First-principles data

compound & space group & system & measured & theory & remark & result \\
\hline
Ca5N2SeS & Cm & - & - & DFT-PBEsol & - & volume 20.8 Å³ per atom \\
Zn2TiO4 & P4322 & -0.75% biaxial strain in the (001) plane & unstrained Zn2TiO4 (cubic inverse spinel, Fd-3m): optical gap = 3.56 eV (direct Tauc plot, phase assigned within multiphase powder, diffuse reflectance Tauc plot) & DFT-HSE06 & - & computed smallest direct gap 4.178 eV; energy relative to the unstrained cell 0.900 meV/atom; mean in-plane stress, positive in tension -1.558 GPa \\
FeMgSc$_{2}$ & P4/mmm & under biaxial strain of -2% in the (001) plane & - & AM05 & - & volume 18.7 Å³ per atom \\
Ni2AgSn & Ama2 & - & - & DFT-PBEsol & without LO-TO splitting & highest zone-center phonon 230 cm⁻¹ \\
Rb2CaPbBr6 & Fm-3m & - & - & DFT-HSE06 & - & density 3.744 g/cm³; mean distance to the nearest neighbour 3.126 Å; lattice constant a 11.68 Å; mean distance from the Rb site to its 12 nearest neighbours 4.129 Å \\
Hf$_{2}$NbS$_{8}$Ta & P3m1 & - & - & rVV10 & - & bulk modulus 43 GPa \\
RhSn$_{2}$ & Fm$\bar{3}$m & - & RhSn2 (I4/mcm): volume = 19.37 Å³/atom (diffraction) & DFT-HSE06 & - & volume 21.1 Å³ per atom \\
CoCuAl2 & Imm2 & - & - & DFT-PBEsol & - & volume 12.5 Å³ per atom \\
C$_{4}$Nb$_{4}$Ti & I4/m & uniaxially strained by +1% along [110] & - & DFT-r2SCAN & - & lattice constant c 4.474 Å; density 6.986 g/cm³; mean distance to the nearest neighbour 2.097 Å; shortest distance from C to its first shell of neighbours 2.082 Å; longest distance from C to its first shell of neighbours 2.345 Å; mean transverse strain -0.190 % \\
EuAu & Cmcm & -0.8% biaxial strain in the (001) plane & - & DFT-r2SCAN & - & density of states within about 0.2 eV of the Fermi level 1.233 states/eV per atom; mean Fermi velocity 2.542 10⁵ m/s; spin polarisation near the Fermi level 58.15 %; largest spin moment on one atom 6.564 μB; energy relative to the unstrained cell 0.969 meV/atom; mean in-plane stress, positive in tension -0.532 GPa \\
Cs$_{2}$F$_{6}$Mn & P$\bar{3}$m1 & under biaxial strain of -1% in the (0001) plane & - & DFT-r2SCAN & doubtful & hole mass (harmonic mean over directions) 7.514 m_e \\
AlFeLa$_{2}$Se$_{6}$ & Fm$\bar{3}$m & - & - & DFT-r2SCAN & - & magnetic moment 0.48 μB per atom \\
CuAl2-type FeGe$_{2}$ & - & uniaxially strained by -0.75% along [001] & unstrained FeGe2 (I4/mcm): ordered moment = 1 μB (for Fe, 4.2 K, approximate) & DFT-PBEsol & - & density of states within about 0.2 eV of the Fermi level 0.486 states/eV per atom; spin polarisation near the Fermi level -26.03 %; largest spin moment on one atom 1.165 μB; energy relative to the unstrained cell 0.695 meV/atom; uniaxial stress, positive in tension -2.129 GPa \\
Cu$_{2}$SSe$_{3}$SiZn & Cc & - & - & PET-OMAD-S (machine-learned potential) & - & bulk modulus 74 GPa \\
cubic Cl$_{3}$CsPb & Pm$\bar{3}$m & - & volume = 35.22 Å³/atom (diffraction) & DFT-PBEsol & - & volume 35.2 Å³ per atom \\
CsK$_{2}$MnS$_{4}$ & I$\bar{4}$2m & - & - & DFT-PBEsol & - & volume 31.2 Å³ per atom \\
SnPt3Te8 & C2/m & - & - & optB88-vdW & - & density of states within about 0.4 eV of the Fermi level 0.389 states/eV per atom \\
Ta$_{7}$V & Pmmm & under biaxial strain of -1.6% in the (100) plane & - & DFT-r2SCAN & - & lattice constant a 3.332 Å; lattice constant b 4.571 Å; lattice constant c 9.099 Å; density 15.79 g/cm³; mean distance to the nearest neighbour 2.780 Å; shortest distance from V to its first shell of neighbours 2.726 Å \\
Al$_{2}$Te$_{3}$ & I4$_{1}$md & - & - & mBEEF & - & electron effective mass 0.44 electron masses \\
O$_{6}$ThTiZr & Cm & - & - & DD-RSH-CAM+SOC & - & computed smallest direct gap 6.493 eV \\
BaMg$_{2}$Ni$_{3}$ & P4/mmm & - & - & DFT-HSE06 & without LO-TO splitting & highest zone-center phonon 302 cm⁻¹ \\
CrSe$_{8}$Te$_{3}$ & P$\bar{3}$m1 & - & - & rev-vdW-DF2 & - & density of states within about 0.4 eV of the Fermi level 0.372 states/eV per atom; spin polarisation near the Fermi level 49.16 %; largest spin moment on one atom 2.511 μB \\
RbMnAs & P4/nmm & - & ordered moment = 4.05 μB (powder, for Mn, 10.6 K, neutron diffraction) & PBEsol+SOC & doubtful: this method may have relaxed the cell to another structure than the given one & largest spin moment on one atom 3.341 μB; largest orbital moment on one atom, in size 0.021 μB \\
CdNi$_{8}$ & I4/mmm & - & - & MACE-MPA-0 (machine-learned potential) & - & formation energy 0.07 eV per atom \\